PBE0@PBE gives B6N5Sb [R32, no. 155] a calculated band gap of 2.2 eV. GGA-PBEsol gives TiZr2HfO8 [I-4, no. 82] (uniaxial strain ∥ [001]: +2%) a calculated band gap of 3.4 eV. HSE06@PBE gives SnSiO4 [Cc] (+2.4% uniaxial strain along [010], other dimensions held) a calculated band gap of 4.9 eV. GGA-PBEsol predicts that Ni2LuSi2 [I4/mmm, no. 139] has a calculated band gap of 0.0 eV. GGA-PBEsol predicts that NiCo3GeSi3 [R3, no. 146] (+1% (0001) biaxial strain) has a calculated band gap of 0.0 eV. rev-vdW-DF2 predicts that InB7N8 [Cmm2] (at 8 GPa) has a calculated band gap of 2.4 eV. PBE0@PBE predicts that a two-dimensional (2D) nanosheet of Bi3SbSe2Te4 has a calculated band gap of 2.0 eV. GGA-PBE predicts that WSnO5 [Pm, no. 6] (under 16 GPa pressure) has a calculated band gap of 0.4 eV. HSEsol predicts that a sheet of GaS has a calculated band gap of 3.2 eV. HSE06@PBE predicts that CdSnO3 [R32] (+1.5% uniaxial strain along [1-100]) has a calculated band gap of 2.0 eV. In the lab, unstrained CdSnO3 (perovskite) shows a band gap of 3.0 eV. AM05 gives SnGeSi2O8 [Pmmm] a calculated band gap of 2.3 eV. HSE06@PBE predicts that Cd3HgS2Se2 [Cm] has a calculated band gap of 1.2 eV. SCC-DFTB (tight binding) gives 4H-metallic silver (strained +2.25% in shear between [1-100] and [0001]) a calculated band gap of 0.0 eV. Measurements on unstrained Ag (Fm-3m) find a band gap of 0 eV (a metal, no gap). HSE06@PBE predicts that Zn3Cd4MgO8 [Pm, no. 6] has a calculated band gap of 1.8 eV. revPBE+D3(BJ) predicts that 1T-stannic selenide (+2.4% (0001) biaxial strain) (remark: doubtful: the gap is so narrow that the bands may be crossed or inverted) has a calculated band gap of 0.0 eV. When unstrained SnSe2 (P-3m1) is measured, the band gap is 1.2 eV (300 K, optical absorption). AM05 gives Mg4S2SeTe [P3m1, no. 156] a calculated band gap of 1.5 eV. GGA-PBEsol gives Sn2NiPdAg4 [P-4m2, no. 115] a calculated band gap of 0.0 eV. HSE06@PBE predicts that a two-dimensional (2D) nanosheet of CaH4ZnO4 has a calculated band gap of 4.7 eV. HSE predicts that Mo3WO12 [Pm, no. 6] (uniaxial strain ∥ [100]: +1%) has a calculated band gap of 2.8 eV. B3LYP gives LuYLa2O6 [Pm, no. 6] a calculated band gap of 5.9 eV. GGA-PBE gives VMo2Ta3C6 [Pm, no. 6] (-4.5% (100) biaxial strain) a calculated band gap of 0.0 eV. LDA gives InAuCl4 [C2/m, no. 12] a calculated band gap of 0.7 eV. GGA-PBEsol gives VAuO2 [R-3m, no. 166] (remark: doubtful) a calculated band gap of 0.0 eV. GW (G0W0@PBE) gives SnC3 [P-4m2, no. 115] a calculated band gap of 0.7 eV.